When Al3PAs2 (space group P3m1) (on the lattice of Ga3PAs2) is calculated with PET-MAD-S 1.6 (machine-learned potential), the elastic stiffness constant C44 is 36.98 GPa, the Poisson's ratio (Hill) is 0.260, the v_L (polycrystal) is 6.274 km/s, the aggregate shear-wave velocity V_S is 3.573 km/s and the θ_D^el is 422.5 K. When the Mo-Fe-Al compound MoFe2Al (space group Fm-3m) (on the lattice of CrFe2Al) is calculated with PBEsol, the θ_D^el is 524.3 K. We ran MACE-MPA-0 (machine-learned potential) on PbSiCSn (space group P3m1) and found that its E_f is 0.12 eV atom⁻¹. We ran MACE-MPA-0 (machine-learned potential) on the Lu-V-Hg compound LuVHg (space group Fmm2) (-1% biaxial strain in the (010) plane) and found that its strain energy per atom is 1.775 meV atom⁻¹ and its avg. in-plane stress (+ = tension) is -1.392 GPa. We ran PBE+D3 on the sodium cadmium iodide Na6CdI8 (space group Fm-3m) and found that its volume is 34.2 Å³ per atom. We ran TASK on the lutetium gallium oxide LuGaO3 (space group P3m1) (-3.6% biaxial strain in the (0001) plane) and found that its theoretical band gap is 2.31 eV. When the calcium manganese oxide Ca3MnO4 (space group C2/m) is calculated with rigid-ion Morse (force field), the volume is 13.0 Å³ per atom. When GeSi5N8 (space group Pm) (-0.75% uniaxial strain along [001]) is calculated with GFN1-xTB (tight binding), the strain energy per atom is 0.449 meV atom⁻¹ and the tension-positive uniaxial stress is -1.637 GPa. When the scandium gallium indium nitride ScGa2In3N6 (space group Cm) is calculated with PBEsol (remark: without LO-TO splitting), the maximum zone-center phonon frequency (no LO-TO splitting) is 644 cm-1. We ran PBEsol on MnP-type iron monoarsenide (space group Pnma) (-0.75% biaxial strain in the (100) plane) (remark: doubtful) and found that its DOS near E_F (about ±0.2 eV) is 0.318 states/eV per atom. We ran MACE-MPA-0 (machine-learned potential) on rutile vanadium(IV) oxide (space group P42/mnm) (-1.2% uniaxial strain along [001]) and found that its strain energy per atom is 0.968 meV atom⁻¹ and its tension-positive uniaxial stress is -2.377 GPa. We ran PBEsol on Ga5P4As (space group Cm) (remark: doubtful) and found that its electron effective mass is 0.30 m0. When Cs2AgGaCl6 (space group P4/mmm) (at 1 GPa) is calculated with PBE, the DOS near E_F (about ±0.2 eV) is 0.109 states/eV per atom. When VSClBr (space group Imm2) is calculated with rSCAN (remark: doubtful: it includes the strain energy of another functional's geometry), the E_f is -1.03 eV atom⁻¹. When spinel CdCr2S4 (space group Fd-3m) (+1% biaxial strain in the (001) plane, other dimensions held) is calculated with PBE, the magnetic moment is 0.86 μB per atom. As measured, unstrained CdCr2S4 (Fd-3m) has a saturation moment per atom of 0.8286 μB (single crystal, 4.5 K, SQUID magnetometry at 1 T). We ran PBE on the strontium hafnium tantalum oxide Sr2HfTaO6 (space group P4/mcc) and found that its E_f is -3.11 eV atom⁻¹.